Simulation summary

When spinel CdIn2O4 [Fd-3m] (biaxial ε∥ = +1.2%, (111) plane) is calculated with GGA-PBEsol, the volume is 14 Å³ per atom. Measurements on unstrained CdIn2O4 (Fd-3m) find a volume of 13.75 Å³/atom (diffraction).
When TaNbW4Mo2 [P-4m2] is calculated with r²SCAN, the volume is 16 Å³ per atom.
We ran r²SCAN+SOC on NiAu2Zn3 [P4/mmm] and found that its volume is 14 Å³ per atom.
When Pb2Ag2SeTeF2 [P4mm] is calculated with HSE, the volume is 22 Å³ per atom.
We ran GGA-PBEsol on SrTe [P63/mmc] (at 1.5 GPa) and found that its volume is 35 Å³ per atom.
We ran SevenNet-l3i5 (machine-learned potential) on LiO8 [F222] and found that its volume is 10 Å³ per atom.
We ran r²SCAN+D3(BJ)-ATM on CaGaAsO [P63mc] and found that its volume is 19 Å³ per atom.
We ran r²SCAN+rVV10 on Hf2NbN2 [R-3m] and found that its volume is 13 Å³ per atom.
When Au2AgSn [I-4m2] is calculated with r²SCAN, the volume is 19 Å³ per atom.
When RbLiWO4 [I-4] is calculated with GGA-PBEsol, the volume is 19 Å³ per atom.
We ran PET-OMat-S (machine-learned potential) on Pd3RhCo6 [Amm2] and found that its volume is 13 Å³ per atom.
We ran r²SCAN on NaLiZrF6 [P312] and found that its volume is 13 Å³ per atom.
We ran LDA on Sr2Ir2GaSi [P4mm] and found that its volume is 22 Å³ per atom.
When WAgPtNi [I-4m2] is calculated with r²SCAN, the volume is 14 Å³ per atom.
When AgSn [Pmma] is calculated with PET-OMAD-S (machine-learned potential), the volume is 21 Å³ per atom.
When Ta3Mo2WB6 [C2] is calculated with r²SCAN+SOC, the volume is 11 Å³ per atom.
When antiperovskite Ti3InN (+3% axial strain in the [001] direction) is calculated with GGA-PBEsol, the volume is 14 Å³ per atom.
We ran OFR2 on A15 Cr3Si (biaxial ε∥ = -2%, (111) plane) and found that its volume is 11 Å³ per atom. In the lab, unstrained Cr3Si (Pm-3n) shows a volume of 11.81 Å³/atom (diffraction).
When RhNi3Zn4 [P4/mmm] is calculated with r²SCAN, the volume is 12 Å³ per atom.
We ran r²SCAN on GaIn4As3P2 [R3m] (at 2 GPa) and found that its volume is 26 Å³ per atom.
We ran r²SCAN on CdMg3S3Se [R3m] and found that its volume is 24 Å³ per atom.
We ran HSE on K2PdCl3Br [Amm2] and found that its volume is 32 Å³ per atom.
When ZnInPTe [R3m] is calculated with vdW-DF2, the volume is 30 Å³ per atom.
We ran HISS+SOC on Rb2PbCl6 [P-3m1] and found that its volume is 31 Å³ per atom. Experiment gives Rb2PbCl6 (Fm-3m) a volume of 29.63 Å³/atom (diffraction).